Computed values

[PBE+D3(BJ)] trigonal Te (space group P3_121), at 8 GPa (remark: without LO-TO splitting): top optical phonon = 131 cm⁻¹ [lab value: Te (crystalline tellurium, P3121) at ambient pressure: highest zone-centre phonon 142 cm⁻¹ (Raman scattering)]
[LDA] rhombohedral Ni3Se2 (remark: without LO-TO splitting): top optical phonon = 293 cm⁻¹
[SevenNet-l3i5+D3(BJ) (machine-learned potential)] tetragonal Li2CdGeSe4 (space group I-42m) (remark: without LO-TO splitting): top optical phonon = 371 cm⁻¹
[PBEsol] ZrSi5N8 (space group I-4) (remark: without LO-TO splitting): top optical phonon = 962 cm⁻¹
[PET-OMat-S (machine-learned potential)] trigonal Sn2HgSeTe2 (space group P3m1) (remark: without LO-TO splitting): top optical phonon = 120 cm⁻¹
[PBE+D3] tetragonal NaSb (space group P4/mmm) (remark: without LO-TO splitting): top optical phonon = 182 cm⁻¹
[GFN1-xTB (tight binding)] tetragonal ordered Sn0.5Ge0.25Si0.25 (space group P-4m2), +1% biaxial strain in the (001) plane (remark: without LO-TO splitting): top optical phonon = 338 cm⁻¹
[r2SCAN] B11 TiAg (space group P4/nmm) (remark: without LO-TO splitting): top optical phonon = 288 cm⁻¹
[MACE-MPA-0 (machine-learned potential)] tetragonal Sr2HfTiO6 (space group I4/m) (remark: without LO-TO splitting): top optical phonon = 795 cm⁻¹
[PBE] hexagonal NbMoN2 (space group P-6m2) (remark: without LO-TO splitting): top optical phonon = 564 cm⁻¹
[PBE] L12 La3In (space group Pm-3m) (remark: without LO-TO splitting): top optical phonon = 101 cm⁻¹
[PET-MAD-S 1.6 (machine-learned potential)] rhombohedral NaLiAs2F12 (space group R-3m) (remark: without LO-TO splitting): top optical phonon = 753 cm⁻¹
[optB88-vdW] rhombohedral ordered AlTe0.5Se0.5 (space group R3m) (remark: without LO-TO splitting): top optical phonon = 438 cm⁻¹
[PW91] tetragonal SnO2 (space group P4_2/nmc) (remark: without LO-TO splitting): top optical phonon = 687 cm⁻¹ [lab value: SnO2 (P42/mnm): highest zone-centre phonon 781 cm⁻¹ (Raman)]
[PBEsol] high tridymite (SiO2) (remark: without LO-TO splitting): top optical phonon = 1245 cm⁻¹ [lab value: SiO2 (P42/mnm): highest zone-centre phonon 966.2 cm⁻¹ (Raman)]
[PBEsol] hexagonal Li3P (space group P6_3/mmc) (remark: without LO-TO splitting): top optical phonon = 493 cm⁻¹
[rigid-ion Morse (force field)] cuprite (Cu2O), +2.4% biaxial strain in the (001) plane (remark: without LO-TO splitting): top optical phonon = 728 cm⁻¹ [lab value: unstrained Cu2O (cuprite, Pn-3m): highest zone-centre phonon 605 cm⁻¹ (single crystal, infrared reflectance with Kramers-Kronig transformation)]
[PBE+D3(BJ)] rhombohedral ordered AlAs0.5P0.5 (space group R3m) (remark: without LO-TO splitting): top optical phonon = 424 cm⁻¹
[EAM (force field)] tetragonal Pd3Ag (space group I4/mmm) (remark: without LO-TO splitting): top optical phonon = 206 cm⁻¹
[MACE-MPA-0 (machine-learned potential)] In2GaAlO6 (space group P-6m2) (remark: without LO-TO splitting): top optical phonon = 685 cm⁻¹
[PET-OMAD-S (machine-learned potential)] GeSi3 (space group P3m1) (remark: without LO-TO splitting): top optical phonon = 484 cm⁻¹ [lab value: Si0.75Ge0.25 (diamond-type random alloy, Fd-3m): highest zone-centre phonon 502 cm⁻¹ (film, 300 K, Raman scattering)]
[PBEsol] zinc-blende GaN (remark: without LO-TO splitting): top optical phonon = 537 cm⁻¹ [lab value: highest zone-centre phonon 552 cm⁻¹]
[PET-OMat-S+D3(BJ) (machine-learned potential)] trigonal InAlAsSb (space group P3m1), +1% uniaxial strain along [11-20], other dimensions held (remark: without LO-TO splitting): top optical phonon = 298 cm⁻¹
[LDA] CuO (space group P42/mmc), +1.5% biaxial strain in the (001) plane (remark: without LO-TO splitting): top optical phonon = 571 cm⁻¹ [lab value: unstrained CuO (monoclinic tenorite, C2/c): highest zone-centre phonon 633.5 cm⁻¹ (powder, in situ Raman)]
[PBEsol] GeS, two-dimensional crystal, +1% biaxial strain in its plane (remark: without LO-TO splitting): top optical phonon = 334 cm⁻¹
[PBE] tetragonal InBSb2 (space group P-4m2), -2% biaxial strain in the (001) plane (remark: without LO-TO splitting): top optical phonon = 488 cm⁻¹
[PBE] tetragonal BaCa2PbO (space group P4/mmm), -0.5% biaxial strain in the (100) plane (remark: without LO-TO splitting): top optical phonon = 289 cm⁻¹
[PBEsol] trigonal Al2AsBi (space group P3m1), on the lattice of Al2AsSb (remark: without LO-TO splitting): top optical phonon = 370 cm⁻¹
[rVV10] hexagonal TaWSe4 (space group P-6m2), on the lattice of TaWS4 (remark: without LO-TO splitting): top optical phonon = 296 cm⁻¹
[PBEsol] tetragonal AlZrCN (space group P4/mmm), -0.75% biaxial strain in the (001) plane (remark: without LO-TO splitting): top optical phonon = 603 cm⁻¹
[PET-OMAD-S+D3(BJ) (machine-learned potential)] 6H-CdI2 (space group P-3m1), -1.5% biaxial strain in the (0001) plane (remark: without LO-TO splitting): top optical phonon = 158 cm⁻¹
[PBE] tetragonal InLiO (space group P4/mmm), +1.5% biaxial strain in the (001) plane, other dimensions held (remark: without LO-TO splitting): top optical phonon = 353 cm⁻¹